DFT results

compound; space group; case; theory; remark; result; experimental value
cubic BaTiO3; Pm-3m; -; GW (G0W0@PBE); -; computed VBM–CBM gap 3.0 eV; band gap = 3.41 eV (thermal gap from high-temperature equilibrium conductivity (above 600 C), conductivity minimum vs PO2)
cubic zinc oxide (ZnO); #216; (110) biaxial strain, ε = -1.5%; PBEsol; without LO-TO splitting; maximum zone-center phonon frequency (no LO-TO splitting) 401 cm⁻¹; ZnO (P63mc): highest zone-centre phonon = 552 cm⁻¹ (the silent B1 mode, at 10 K, by inelastic neutron scattering, on a single crystal)
cubic tin nitride (Sn3N4); #220; -; PBEsol; -; compression modulus 76 GPa; Sn3N4 (Fd-3m): bulk modulus = 158 GPa (powder, high-pressure X-ray diffraction in argon)
tetragonal Co4Ti4Sn7; #139; -; PBE; -; "unit-cell parameter a 13.89 Å; lattice constant c 5.449 Å"; -
monoclinic GaAl2N2Sb; #4; -; PBE; -; mean distance between the antimony site and the 4 closest atoms 2.672 Å; -
cubic SnSiO4; #216; -; PBE; -; computed E_g^dir 2.894 eV; -
orthorhombic NaMgHBr2; #47; at a pressure of 5 GPa; PBE; -; "unit-cell parameter a 3.596 Å; unit-cell edge length b 3.644 Å; lattice constant c 7.278 Å; ρ 3.624 g/cm^3; mean NN distance 2.402 Å; mean distance between the magnesium site and the 2 closest atoms 1.798 Å"; -
Ti3Ta2VN6; Amm2; -; r2SCAN; -; formation energy -1.6 eV per atom; -
orthorhombic WHfO4; #31; keeping the WTiO4 lattice; HSE03; doubtful: the step to a band edge, which was taken from another method's bands, may not hold here; computed VBM–CBM gap 0.0 eV; -
trigonal ZrTaN2; #164; -; PBEsol; -; "ρ 10.95 g/cm^3; mean NN distance 2.235 Å; unit-cell parameter a 3.000 Å; lattice constant c 5.844 Å; mean distance between the tantalum site and the 6 closest atoms 2.203 Å"; -
orthorhombic RuIr; #65; -; PET-OMat-S (machine-learned potential); -; formation energy 0.4 eV per atom; -
ZnSiN2; R-3m; on the lattice of ZnGeN2; PET-OMat-S (machine-learned potential); -; "Hill shear modulus 40.22 GPa; E_VRH 109.1 GPa; c11 278.2 GPa; c12 90.29 GPa; c13 18.10 GPa; c33 328.1 GPa"; -
cubic potassium cadmium fluoride; -; -; WC; -; computed VBM–CBM gap 3.0 eV; -
hexagonal MnFeAs; #189; (10-10) biaxial strain, ε = +3%; PBE; -; "lattice constant c 3.442 Å; ρ 7.596 g/cm^3; mean NN distance 2.438 Å; minimum distance from As to its nearest neighbors 2.373 Å; longest As–X distance (X = first-shell neighbor) 2.629 Å; strain perpendicular to the (10-10) plane -2.722 %"; unstrained MnFeAs (P-62m): a = 6.263, c = 3.544 Å (diffraction)
rhombohedral Mg4TeSe3; #160; (0001) biaxial strain, ε = -3%; SevenNet-0 (machine-learned potential); -; atomic volume 28 Å^3/atom; -
hexagonal SnReS4; #187; -; LDA; -; formation energy -0.3 eV per atom; -
orthorhombic Pd3NiSi8; #47; -; MACE-MPA-0 (machine-learned potential); -; atomic volume 16 Å^3/atom; -
tin diselenide (SnSe2); -; sheet; HSE06; -; ionisation energy 6.5 eV; -
monoclinic Ru2GeSi; #4; +0.8% [010] uniaxial strain; PBE; doubtful: the gap is so narrow that the bands may be crossed or inverted; computed VBM–CBM gap 0.1 eV; unstrained RuSi0.5Ge0.5 (alloy, P213): band gap = 0.2 eV (electrical transport)
triclinic sodium orthosilicate (Na4SiO4); #2; -1% [010] uniaxial strain; PET-OMat-S (machine-learned potential); -; "E_strain 0.381 meV per atom; uniaxial stress (+ tensile, − compressive) -0.882 GPa"; -
hexagonal Ga3NO3; #176; (10-10) biaxial strain, ε = -1.2%; PBEsol; -; "lattice constant c 3.072 Å; ρ 4.983 g/cm^3; mean NN distance 1.848 Å; minimum distance from Ga to its nearest neighbors 1.823 Å; longest Ga–X distance (X = first-shell neighbor) 1.892 Å; strain perpendicular to the (10-10) plane 1.222 %"; -
tetragonal Fe3SSe2; #129; -; rev-vdW-DF2; -; average DOS within approximately ±0.4 eV of the Fermi level 0.719 states/eV per atom; -
tetragonal CdPbO2; #123; keeping the CdHgO2 lattice; PBE; -; computed VBM–CBM gap 0.0 eV; -
orthorhombic SnGe; #44; +2% [010] uniaxial strain; r2SCAN; -; computed VBM–CBM gap 0.0 eV; -